1. Ba₂LiO₂F [R3̄m, no. 166]: r²SCAN volume 21.5 Å³ per atom
2. Y₂Mo₂O₇ pyrochlore, +1.6% strain along the [001] axis, no transverse cell relaxation: HSE theoretical band gap 0.00 eV
3. PbHg2SeTe2 [Cm]: WC volume 35.4 Å³ per atom
4. chromium monosilicide (CrSi) [P2₁3, no. 198]: OFR2 density of states within about 0.2 eV of the Fermi level 1.028 states/eV per atom
5. orthorhombic silicon diselenide: rev-vdW-DF2 volume 27.7 Å³ per atom; vs measured: volume = 28.25 Å³/atom (diffraction)
6. La2YMn4Sn4 [Immm]: HISS (remark: not the ground state) volume 25.1 Å³ per atom
7. Ta2Nb3 [I4/mmm], on the lattice of Ta2Mo3: HSE density of states within about 0.2 eV of the Fermi level 1.030 states/eV per atom, shear modulus (Hill average) 61.54 GPa, Young's modulus (Hill average) 171.5 GPa, elastic constant C11 378.1 GPa, elastic constant C12 206.3 GPa, elastic constant C13 213.4 GPa
8. Na₂ZnSiS₄ [Pc, no. 7], at the lattice parameters of Ag₂ZnSiS₄: DFT-LDA (remark: doubtful) hole mass (harmonic mean over directions) 2.754 m_e
9. C₆H₄Br₂O₂Se [Pc, no. 7]: HSE06+D3(BJ) (remark: doubtful) electron effective mass 1.11 electron masses
10. Ca2PdH4 [I4/mmm]: GW (G₀W₀@r2SCAN) theoretical smallest direct gap 0.891 eV
11. CuZn₂Ge [P6₃/mmc, no. 194]: MACE-MPA-0 (machine-learned potential) (remark: without LO-TO splitting) highest zone-center phonon 204 cm⁻¹
12. PtCu5 [P2/m]: r²SCAN volume 12.2 Å³ per atom
13. Ti2SnSSe5 [Cm]: r2SCAN+D3(BJ) density 5.110 g/cm³, mean distance to the nearest neighbour 2.524 Å, lattice constant a 6.345 Å, lattice constant b 10.87 Å, lattice constant c 6.042 Å, β of the conventional cell 90.06 °
14. YCo2Sb2 [I4/mmm]: r²SCAN volume 19.3 Å³ per atom
15. Bi₂OS₂ [P4/nmm, no. 129]: rev-vdW-DF2 electron effective mass 0.22 electron masses
16. CoPt₂Cu₅ [I4/mmm, no. 139]: GGA-PBEsol (remark: doubtful) spin polarisation near the Fermi level -69.72 %
17. copper zinc germanium sulfide (Cu₂ZnGeS₄) [Ama2, no. 40], +1.5% biaxial strain parallel to (100), zero out-of-plane strain: HSE theoretical band gap 0.00 eV; vs measured: unstrained Cu2ZnGeS4 (orthorhombic, Pmn21): band gap = 2.1 eV
18. Be4RuGe [F-43m]: GGA-PBEsol formation energy -0.25 eV per atom
19. Rb₂BaSiSe₄ [I4̄2m, no. 121]: rSCAN electron effective mass 0.33 electron masses
20. HfNi₂Si₂ [I4/mmm, no. 139], +1.5% strain applied along the [100] axis: r²SCAN volume 13.4 Å³ per atom
21. WMo₅ [P3̄m1, no. 164]: PBEsol+DMFT largest lasting moment of a d shell in the paramagnet 0.055 μB, largest instantaneous moment of a d shell 1.747 μB, mass enhancement of the quasiparticles 1.084
22. Ga₂BN₃ [Imm2, no. 44], at a pressure of 10 GPa: MACE-MPA-0 (machine-learned potential) lowest optical phonon at the zone centre (negative if imaginary) 153.9 cm⁻¹
23. Zn3Ga2Se6 [R3], +1% biaxial strain in the (10-10) plane: PET-MAD-S 1.6 (machine-learned potential) energy relative to the unstrained cell 1.346 meV/atom, mean in-plane stress, positive in tension 0.909 GPa
24. Pd₂Rh₂Cu [Cmcm, no. 63]: HSE theoretical band gap 0.00 eV